Computed values

When CaPbZr2O6 in P4/mmm, No. 123 is calculated with GW (G₀W₀@PBE), the computed minimum vertical band gap is 3.417 eV.
We ran HSE06@PBE on PbS in Cmcm, No. 63 and found that its computed minimum vertical band gap is 1.540 eV. When PbS (rocksalt, Fm-3m) is measured, the smallest direct gap is 0.41 eV (300 K).
When cubic perovskite BaTiO3 (+1.6% biaxial strain in the (001) plane, other dimensions held) is calculated with GW (G₀W₀@PBE), the computed minimum vertical band gap is 3.053 eV. When unstrained BaTiO3 (Pm-3m) is measured, the band gap is 3.41 eV (thermal gap from high-temperature equilibrium conductivity (above 600 C), conductivity minimum vs PO2).
When K2PtH4 in I4/mmm, No. 139 (-2.4% uniaxial strain along [100]) is calculated with DFT-r2SCAN, the computed minimum vertical band gap is 3.017 eV.
When Na2YAuCl6 in Fm-3m, No. 225 (at 6 GPa) is calculated with GLLB-SC, the computed minimum vertical band gap is 4.611 eV.
When Ga5AlAs6 in P3m1 (+1.6% uniaxial strain along [1-100], other dimensions held) is calculated with HSE06@PBE, the computed minimum vertical band gap is 0.785 eV.
When a sheet of Zr2SnPtSe8 (-0.8% uniaxial strain along a shortest lattice vector) is calculated with GFN1-xTB (tight binding) (remark: doubtful: the gap is so narrow that the bands may be crossed or inverted), the computed minimum vertical band gap is 0.139 eV.
When ordered Sn0.5Si0.5O2 in P21, No. 4 is calculated with AM05, the computed minimum vertical band gap is 2.588 eV.
We ran DFT-PBE on K5AgS3 in P-62m, No. 189 (-1.5% biaxial strain in the (0001) plane) and found that its computed minimum vertical band gap is 1.294 eV.
We ran GLLB-SC on Ba2CaWS6 in I4/m (-3% biaxial strain in the (001) plane, other dimensions held) and found that its computed minimum vertical band gap is 0.865 eV.
We ran HSE06@PBE on ordered Cd0.5Mg0.5F2 in Cmmm, No. 65 and found that its computed minimum vertical band gap is 6.521 eV.
We ran PBE0 on Li8HfO6 in R-3, No. 148 and found that its computed minimum vertical band gap is 7.958 eV.
When wurtzite ZnS in P63mc, No. 186 is calculated with DFT-r2SCAN, the computed minimum vertical band gap is 2.795 eV. Experimentally, ZnS (P63mc) has a band gap of 3.91 eV (2H, 2 K, gap at Gamma).
When In2AlP2As in P3m1, No. 156 (+3% biaxial strain in the (0001) plane, other dimensions held) is calculated with GW (G₀W₀@PBE), the computed minimum vertical band gap is 0.861 eV.
We ran DFT (LDA) on ordered PbZr0.5Ti0.5O3 in R3m, No. 160 and found that its computed minimum vertical band gap is 2.755 eV.
When BN in P-6m2, No. 187 is calculated with DFT (LDA), the computed minimum vertical band gap is 4.326 eV. When BN (hexagonal (layered), P63/mmc) is measured, the smallest direct gap is 6.42 eV (film, 300 K, photocurrent excitation spectroscopy).
We ran DFT-PBEsol on ordered Hf0.4Zr0.6O2 in I4/mmm, No. 139 and found that its computed minimum vertical band gap is 3.373 eV.
We ran GW (G₀W₀@PBE) on SiZrO4 in I-4m2, No. 119 and found that its computed minimum vertical band gap is 5.359 eV.
We ran WC on Mg4SeTe3 in P3m1 (-1.5% biaxial strain in the (0001) plane) and found that its computed minimum vertical band gap is 1.950 eV.
When Sc2AlBN4 in Cm, No. 8 is calculated with DFT-PBE, the computed minimum vertical band gap is 2.446 eV.
We ran HSE06@PBE on NaNbO3 in R3m (+3.6% biaxial strain in the (11-20) plane) and found that its computed minimum vertical band gap is 5.132 eV. Experiment gives unstrained NaNbO3 (Pbcm) a smallest direct gap of 4.45 eV (295 K, spectroscopic ellipsometry).
When In3AlP3As in P3m1 (-0.75% uniaxial strain along [0001]) is calculated with DFT-r2SCAN, the computed minimum vertical band gap is 1.136 eV.
We ran GW (G₀W₀@PBE) on Na2SnMoO6 in R-3, No. 148 and found that its computed minimum vertical band gap is 3.841 eV.
We ran HSE06@PBE on HfF2I2 in Cmmm, No. 65 and found that its computed minimum vertical band gap is 2.937 eV.
When SnGeO4 in P321 (on the lattice of SnSiO4) is calculated with HSE06@PBE, the computed minimum vertical band gap is 4.098 eV.
We ran DFT-r2SCAN on ordered Ge0.75Si0.25O2 in C2/m, No. 12 (-0.8% uniaxial strain along [001]) and found that its computed minimum vertical band gap is 3.142 eV.
We ran DFT (LDA) on In2GeSiO7 in Cm, No. 8 (+2% biaxial strain in the (001) plane) and found that its computed minimum vertical band gap is 2.183 eV.
We ran HSE06@PBE on ordered Mg0.5Zn0.5O in I-42d, No. 122 (+1% biaxial strain in the (100) plane) and found that its computed minimum vertical band gap is 3.758 eV. In experiments on Mg0.5Zn0.5O (alloy, P63mc), the band gap is 4.5 eV (film).
We ran DFT-PBE on Ni2In-type CaH2 in P63/mmc, No. 194 and found that its computed minimum vertical band gap is 2.356 eV.
When ordered W0.5Mo0.5Se2 in P-6m2, No. 187 (+2% biaxial strain in the (0001) plane) is calculated with DFT (LDA), the computed minimum vertical band gap is 1.072 eV. In experiments on unstrained W0.5Mo0.5Se2 (alloy, P63/mmc), the smallest direct gap is 1.56 eV (optical absorption at room temperature).
We ran MS2 on ordered Mg0.25Zn0.75S in P3m1, No. 156 (+3% biaxial strain in the (0001) plane) and found that its computed minimum vertical band gap is 2.595 eV. Experiment gives Mg0.25Zn0.75S (alloy, P63mc) a band gap of 3.95 eV (film, 300 K, optical transmission).
When BaPbTi2O6 in Fm-3m, No. 225 is calculated with DFT-PBEsol, the computed minimum vertical band gap is 1.952 eV.